{"compound": "MgNiB4", "space_group": "Cmmm", "method": "r2SCAN", "plasma frequency [eV]": 3.75, "vF,rms [×10⁵ m/s]": 3.94, "ρ0 × λ [×10⁻¹⁶ Ω m²]": 15.3, "smallest intraband plasma frequency [eV]": 2.72, "largest principal value of ωp [eV]": 4.32, "product of bulk resistivity and mean free path (ρ0λ) along the optimal axis [×10⁻¹⁶ Ω m²]": 11.7}
{"compound": "CaPtIn4", "space_group": "Cmcm", "method": "r2SCAN", "plasma frequency [eV]": 5.08, "vF,rms [×10⁵ m/s]": 8.71, "ρ0 × λ [×10⁻¹⁶ Ω m²]": 17.3, "smallest intraband plasma frequency [eV]": 4.14, "largest principal value of ωp [eV]": 5.83, "product of bulk resistivity and mean free path (ρ0λ) along the optimal axis [×10⁻¹⁶ Ω m²]": 13.8}
{"compound": "YNi2Al2", "space_group": "I4/mmm", "method": "r2SCAN", "plasma frequency [eV]": 5.81, "vF,rms [×10⁵ m/s]": 5.65, "ρ0 × λ [×10⁻¹⁶ Ω m²]": 8.61, "smallest intraband plasma frequency [eV]": 4.40, "largest principal value of ωp [eV]": 6.40, "product of bulk resistivity and mean free path (ρ0λ) along the optimal axis [×10⁻¹⁶ Ω m²]": 6.97}
{"compound": "HfCoIn", "space_group": "P-62m", "method": "r2SCAN", "plasma frequency [eV]": 2.16, "vF,rms [×10⁵ m/s]": 2.17, "ρ0 × λ [×10⁻¹⁶ Ω m²]": 26.2, "smallest intraband plasma frequency [eV]": 1.82, "largest principal value of ωp [eV]": 2.73, "product of bulk resistivity and mean free path (ρ0λ) along the optimal axis [×10⁻¹⁶ Ω m²]": 19.1}
{"compound": "Ag2Zn3", "space_group": "C2/m", "method": "r2SCAN", "plasma frequency [eV]": 8.05, "vF,rms [×10⁵ m/s]": 13.1, "ρ0 × λ [×10⁻¹⁶ Ω m²]": 10.5, "smallest intraband plasma frequency [eV]": 7.65, "largest principal value of ωp [eV]": 8.34, "product of bulk resistivity and mean free path (ρ0λ) along the optimal axis [×10⁻¹⁶ Ω m²]": 9.75}
{"compound": "YPt4Zn2Al", "space_group": "R-3m", "method": "r2SCAN", "plasma frequency [eV]": 5.32, "vF,rms [×10⁵ m/s]": 6.84, "ρ0 × λ [×10⁻¹⁶ Ω m²]": 13.1, "smallest intraband plasma frequency [eV]": 4.59, "largest principal value of ωp [eV]": 5.65, "product of bulk resistivity and mean free path (ρ0λ) along the optimal axis [×10⁻¹⁶ Ω m²]": 11.6}
{"compound": "Sc3IrAl3Si2", "space_group": "P-62m", "method": "r2SCAN", "plasma frequency [eV]": 2.83, "vF,rms [×10⁵ m/s]": 4.36, "ρ0 × λ [×10⁻¹⁶ Ω m²]": 28.3, "smallest intraband plasma frequency [eV]": 2.76, "largest principal value of ωp [eV]": 2.96, "product of bulk resistivity and mean free path (ρ0λ) along the optimal axis [×10⁻¹⁶ Ω m²]": 21.6}
{"compound": "Ca4TlPb3", "space_group": "P4/mmm", "method": "r2SCAN", "plasma frequency [eV]": 5.85, "vF,rms [×10⁵ m/s]": 9.76, "ρ0 × λ [×10⁻¹⁶ Ω m²]": 15.0, "smallest intraband plasma frequency [eV]": 3.62, "largest principal value of ωp [eV]": 6.69, "product of bulk resistivity and mean free path (ρ0λ) along the optimal axis [×10⁻¹⁶ Ω m²]": 11.9}
{"compound": "elemental iron", "space_group": "R-3m", "method": "r2SCAN", "plasma frequency [eV]": 6.48, "vF,rms [×10⁵ m/s]": 4.72, "ρ0 × λ [×10⁻¹⁶ Ω m²]": 7.98, "smallest intraband plasma frequency [eV]": 6.06, "largest principal value of ωp [eV]": 6.67, "product of bulk resistivity and mean free path (ρ0λ) along the optimal axis [×10⁻¹⁶ Ω m²]": 7.45, "expt.": "Fe (Im-3m): plasma energy 4.09 eV (by Drude fit to optical constants)"}
{"compound": "La2Pd4Sb3As", "space_group": "P-4m2", "method": "r2SCAN", "plasma frequency [eV]": 3.74, "vF,rms [×10⁵ m/s]": 6.19, "ρ0 × λ [×10⁻¹⁶ Ω m²]": 22.8, "smallest intraband plasma frequency [eV]": 2.57, "largest principal value of ωp [eV]": 4.21, "product of bulk resistivity and mean free path (ρ0λ) along the optimal axis [×10⁻¹⁶ Ω m²]": 18.0}
{"compound": "CaZn4Al2", "space_group": "I4/mmm", "method": "r2SCAN", "plasma frequency [eV]": 6.57, "vF,rms [×10⁵ m/s]": 8.44, "ρ0 × λ [×10⁻¹⁶ Ω m²]": 10.4, "smallest intraband plasma frequency [eV]": 6.40, "largest principal value of ωp [eV]": 6.88, "product of bulk resistivity and mean free path (ρ0λ) along the optimal axis [×10⁻¹⁶ Ω m²]": 9.56}
{"compound": "Sc5Sn2As", "space_group": "I4/mcm", "method": "r2SCAN", "plasma frequency [eV]": 2.23, "vF,rms [×10⁵ m/s]": 2.32, "ρ0 × λ [×10⁻¹⁶ Ω m²]": 25.4, "smallest intraband plasma frequency [eV]": 1.75, "largest principal value of ωp [eV]": 2.43, "product of bulk resistivity and mean free path (ρ0λ) along the optimal axis [×10⁻¹⁶ Ω m²]": 22.7}
{"compound": "La4YCu5", "space_group": "P4/mmm", "method": "r2SCAN", "plasma frequency [eV]": 4.86, "vF,rms [×10⁵ m/s]": 5.70, "ρ0 × λ [×10⁻¹⁶ Ω m²]": 12.2, "smallest intraband plasma frequency [eV]": 4.14, "largest principal value of ωp [eV]": 5.18, "product of bulk resistivity and mean free path (ρ0λ) along the optimal axis [×10⁻¹⁶ Ω m²]": 10.8}
{"compound": "LaPd4Bi", "space_group": "F-43m", "method": "r2SCAN", "plasma frequency [eV]": 2.90, "vF,rms [×10⁵ m/s]": 2.22, "ρ0 × λ [×10⁻¹⁶ Ω m²]": 15.5, "transport spin polarization Pt [%]": 4}
{"compound": "MgPdZnIn", "space_group": "Pmmm", "method": "r2SCAN", "plasma frequency [eV]": 7.65, "vF,rms [×10⁵ m/s]": 11.6, "ρ0 × λ [×10⁻¹⁶ Ω m²]": 10.3, "smallest intraband plasma frequency [eV]": 7.01, "largest principal value of ωp [eV]": 8.26, "product of bulk resistivity and mean free path (ρ0λ) along the optimal axis [×10⁻¹⁶ Ω m²]": 9.29}
{"compound": "Ba8RhPd2Ag", "space_group": "P2/m", "method": "r2SCAN", "plasma frequency [eV]": 1.44, "vF,rms [×10⁵ m/s]": 3.31, "ρ0 × λ [×10⁻¹⁶ Ω m²]": 83.2, "smallest intraband plasma frequency [eV]": 1.20, "largest principal value of ωp [eV]": 1.63, "product of bulk resistivity and mean free path (ρ0λ) along the optimal axis [×10⁻¹⁶ Ω m²]": 64.3}